Calculated properties

## Ga2MgGeN4 [Pmm2, No. 25]
r2SCAN+D3(BJ) results
remark: doubtful
harmonic average of the effective mass of holes over crystal directions: 1.234 m0

## Ga2In2Ba [I4/mmm, No. 139], at p = 6 GPa
r2SCAN results
N(E) within ~0.2 eV of E_F: 0.192 states/eV per atom

## Sr3SeTe2 [P-3m1, No. 164]
LDA results
remark: without LO-TO splitting
highest phonon wavenumber at q = 0 (without LO–TO splitting): 169 1/cm

## Cd2YAsO6 [R3, No. 146]
PBEsol results
average volume per atom: 12 A^3/atom

## C15 Ir2Nd
rMS-RPBEl results
average volume per atom: 18 A^3/atom
observed: volume = 18.33 Å³/atom (diffraction)

## Zn3Pd2Nb [P4mm, No. 99]
mBEEF results
N(E) within ~0.2 eV of E_F: 0.466 states/eV per atom

## GaAlSSe2 [Cc], -4.5% biaxial strain in the (001) plane, other dimensions held
PBE0-1/3 results
remark: without LO-TO splitting
highest phonon wavenumber at q = 0 (without LO–TO splitting): 512 1/cm

## Cu3LiSSe [P3m1, No. 156]
PBEsol results
remark: doubtful
one-third of the trace of the high-frequency dielectric tensor: 8.986
orientationally averaged refractive index in the long-wavelength limit: 2.998

## PtRh3Mo4 [Fmm2, No. 42]
HSE06 results
N(E) within ~0.2 eV of E_F: 0.471 states/eV per atom

## Ga2InSc2N5 [I4mm, No. 107]
LDA results
harmonic average of the effective mass of holes over crystal directions: 0.598 m0

## MoNbTa4 [Amm2, No. 38]
PBEsol results
N(E) within ~0.4 eV of E_F: 1.152 states/eV per atom
isotropic shear modulus μ (Hill approximation): 61.51 GPa
VRH Young's modulus: 168.4 GPa
largest normal-mode wavenumber at the simulation cell's Brillouin-zone center: 212.9 1/cm
energy relative to the composition-weighted average of Nb5Mo and Ta5Mo in their Cmmm forms: -8.581 meV per atom
Poisson's ratio ν_H in the Hill approximation: 0.369

## PbVO2 [R-3m, No. 166]
HISS results
lowest zone-center optical phonon frequency (negative if imaginary): 30.81 1/cm

## CdSbBr [P21/m, No. 11]
LDA results
remark: doubtful: this method may have relaxed the cell to another structure than the given one
harmonic average of the effective mass of holes over crystal directions: 0.508 m0

## SnGe3Si6 [R3m, No. 160], (0001)-plane biaxial strain: +2.4%, cell clamped out of plane
PBEsol results
remark: without LO-TO splitting
highest phonon wavenumber at q = 0 (without LO–TO splitting): 455 1/cm

## half-Heusler IrTiSb, at p = 2 GPa
HSE06 results
theoretical direct gap E_g,dir: 2.588 eV
observed: IrTiSb (F-43m) at ambient pressure: smallest direct gap = 2.4 eV (powder, diffuse reflectance)

## AlCo2FeC [P4/mmm, No. 123], (100)-plane biaxial strain: +2%, cell clamped out of plane
PBEsol results
remark: without LO-TO splitting
highest phonon wavenumber at q = 0 (without LO–TO splitting): 700 1/cm

## BiYNa2Te3Se [Pm, No. 6], (010)-plane biaxial strain: +2%, cell clamped out of plane
PET-MAD-S 1.6 (machine-learned potential) results
strain energy: 4.776 meV per atom
average in-plane stress (tensile positive): 1.190 GPa

## CuSiO3 [Pmma, No. 51]
HSE06+D3(BJ) results
remark: not the ground state
lowest zone-center optical phonon frequency (negative if imaginary): 48.17 1/cm

## MoP [P-6m2], +2.4% shear strain between [11-20] and [0001]
optB88-vdW results
remark: without LO-TO splitting
highest phonon wavenumber at q = 0 (without LO–TO splitting): 407 1/cm
observed: unstrained MoP (P-6m2): highest zone-centre phonon = 409 cm⁻¹ (single crystal, Raman at room temperature)

## Sr2Ca2Pb2P2BiSb [Cm, No. 8]
optB88-vdW results
remark: doubtful
harmonic average of the effective mass of holes over crystal directions: 0.897 m0

## ScGa2AlN4 [Amm2], -0.75% uniaxial strain along [100]
r2SCAN results
unit cell dimension a: 3.205 Å
b lattice parameter: 6.522 Å
c lattice constant: 9.113 Å
density: 4.662 g/cc
mean nearest-neighbor separation: 1.934 Å
min. Sc–1NN distance: 2.025 Å

## Sr2TeI2 [P-3m1, No. 164], (0001)-plane biaxial strain: +2%, cell clamped out of plane
LDA results
lowest zone-center optical phonon frequency (negative if imaginary): 44.61 1/cm

## Li2CsSb [Pmmn, No. 59]
r2SCAN+D3(BJ) results
average volume per atom: 31 A^3/atom

## MoTa5 [P-3m1, No. 164]
HSE06 results
average volume per atom: 18 A^3/atom